Simulation summary

monoclinic MgZnSSe (Pm), (001) biaxial strain, ε = -1.6% by N12 => theoretical smallest direct gap 2.155 eV
trigonal Pb2Zn2SSe3 (P3m1) by HSE06 => theoretical smallest direct gap 2.017 eV, hole mass (harmonic mean over directions) 0.492 m_e
orthorhombic Mg2Hg3SeSTe3 (C222_1), fixed Mg2Cd3SeSTe3 cell by GW (G0W0 from r2SCAN) => theoretical smallest direct gap 1.026 eV
Mg3MoO6 (R3) by PBEsol => theoretical smallest direct gap 2.664 eV
rhombohedral NaYbO2 (R-3m) by DD-RSH-CAM (remark: 4f levels left out) => theoretical smallest direct gap 7.485 eV [observed: band gap 4.5 eV (optical absorption)]
rhombohedral Au2AlGaO4 (R-3m) by r2SCAN => theoretical smallest direct gap 2.195 eV
orthorhombic S (Cmcm) by HSE06+D3 => theoretical smallest direct gap 2.056 eV, median energy of the optical transitions 4.549 eV
BaLaO6I (P312) by MN12-SX => theoretical smallest direct gap 3.688 eV